Formula; Symmetry; System; Theory; Remark; Result; experimental value
SmSCl; Pmmn; -; r²SCAN; -; ion-clamped dielectric constant 4.38; -
silver oxide (Ag44O15); P2/m; -; r²SCAN; -; net magnetic moment μ 0.00 μB/atom; -
lanthanum rhodium carbide (LaRhC2); Amm2; -; r²SCAN; -; ΔEf -0.43 eV per atom; -
cesium copper indium telluride (CsCu2InTe3); Ama2; -; r2SCAN+rVV10; -; net magnetic moment μ 0.00 μB/atom; -
Hf2N2S; P-3m1; temperature: 300; Boltzmann equation in PET-MAD, on a structure that the potential relaxed and DFT didn't; -; "mean lattice thermal conductivity κL at 300 K (BTE, machine learning potential) 12.15 W m⁻¹ K⁻¹; lattice thermal conductivity (LTC) along the highest-LTC direction, MLFF-based BTE, 300 K 14.26 W m⁻¹ K⁻¹; lattice thermal conductivity along the least conductive direction at 300 K (BTE, machine-learned potential) 7.94 W m⁻¹ K⁻¹; κL anisotropy (max/min) at 300 K from the phonon BTE with an ML potential 1.80; average isotopically pure lattice thermal conductivity at 300 K (BTE, machine-learning potential) 12.28 W m⁻¹ K⁻¹; mode-averaged relative phonon linewidth ⟨Γ/ω⟩ (MLFF + BTE, 300 K) 1.1 %"; -
La2Bi3Te3I9; Cm; -; HSE06+D3; -; "calculated minimum vertical gap between the valence and conduction bands 2.12 eV; ρ 6.10 g/cm3; energy above the convex hull of competing phases 50 meV/atom"; -
AlPS4; P222; -; the Bethe-Salpeter equation (on r2SCAN's bands); -; "Eb^BSE (lowest singlet exciton) 1.070 eV; energy of the lowest singlet exciton relative to the lowest triplet 317.9 meV"; -
ZrNF; R-3m; -; r2SCAN+D4; -; "minimum optical phonon frequency at q = 0 158 cm^-1; highest Γ-point phonon frequency including LO–TO splitting 787 cm^-1; minimum principal static dielectric constant εs,min 5.75"; -
aluminum selenide (Al2Se3); Cc; -; HSE06+D3; -; calculated band gap Eg 3.04 eV; band gap 3.1 eV (α, monoclinic)
BaSnP2Se6; P21; -; r2SCAN+rVV10; -; static dielectric constant ε0 17.8; -
lithium scandium phosphide (Li2ScP2); P-3m1; -; r²SCAN; -; net magnetic moment μ 0.00 μB/atom; -
SrPb(CO3)2; Pm; -; r²SCAN; -; "ρ 5.05 g/cm3; energy above the convex hull of competing phases 21 meV/atom; energy of cohesion 5.65 eV per atom"; -
LiCu2TaS4; P-42m; -; r²SCAN; -; calculated minimum vertical gap between the valence and conduction bands 2.44 eV; -
KZn2ScTe4; C2/m; -; r²SCAN; -; static dielectric constant ε0 15.1; -
Tl2GeI4; P-62m; -; r2SCAN+rVV10; -; ΔEf -0.54 eV per atom; -
rhenium tin arsenide (Re3SnAs6); Cmce; -; r²SCAN; -; ion-clamped dielectric constant 22.65; -
Ga2IBr4Cl3; P2; -; HSE; -; calculated band gap Eg 2.97 eV; -
strontium palladium oxide (Sr2PdO3); Immm; -; HSE; -; ΔEf -2.13 eV per atom; -
LiRaF3; R-3m; -; r2SCAN+rVV10; -; net magnetic moment μ 0.00 μB/atom; -
Bi2PoSe2; R-3m; -; r2SCAN+D4; -; "ρ 8.15 g/cm3; energy above the convex hull of competing phases 78 meV/atom"; -
PNO4; P21/c; -; r2SCAN+rVV10; -; mean atomic volume 12.9 Å³ per atom; -
In3AlSe6; Pm; -; r2SCAN+rVV10; -; net magnetic moment μ 0.00 μB/atom; -
Sr2SnSeS3; Ama2; -; DD-RSH-CAM with spin-orbit coupling; -; calculated DD-RSH-CAM minimum direct gap minus fundamental gap 0.00 eV; -
intermetallic TaPt2; Immm; -; GGA-PBEsol; -; room-temperature resistivity 12.2 μΩ-cm; -
lithium vanadium rhenium oxide (LiV2ReO9); P3m1; -; r²SCAN; -; "ion-clamped dielectric constant 2.90; lowest optical phonon frequency -17 cm^-1; highest Γ-point phonon frequency including LO–TO splitting 1094 cm^-1; maximum principal refractive index n_max 1.78; largest principal Born effective charge of V 6.35 e"; -
thallium aluminum telluride (TlAlTe2); I4/mcm; -; r2SCAN+rVV10; -; "minimum optical phonon frequency at q = 0 23 cm^-1; highest Γ-point phonon frequency including LO–TO splitting 342 cm^-1"; -
yttrium iodide (YI3); R-3; -; a calculation of effective masses (r2SCAN on HSE06+D3's structure, without spin-orbit coupling); or more; electron effective mass in the heaviest direction 50 m_0; -
LiNbF6; R-3; -; r2SCAN+rVV10; -; "ρ 3.60 g/cm3; energy above the convex hull of competing phases -81 meV/atom; energy of cohesion 5.12 eV per atom"; -
LuTaO4; I41/a; -; r2SCAN+rVV10; -; mean atomic volume 11.7 Å³ per atom; LuTaO4 (P2/c): volume 11.92 Å³/atom (diffraction)
calcium indium nitride (Ca2InN); Cmcm; -; r²SCAN; -; ΔEf -0.84 eV per atom; -
intermetallic FeRh2Zn; Fm-3m; -; r²SCAN; -; "energy above the convex hull of competing phases -27 meV/atom; density of states at the Fermi level 0.37 per eV per atom"; -
PbSiTe3; Cmc21; -; r2SCAN+rVV10; -; calculated minimum vertical gap between the valence and conduction bands 0.82 eV; -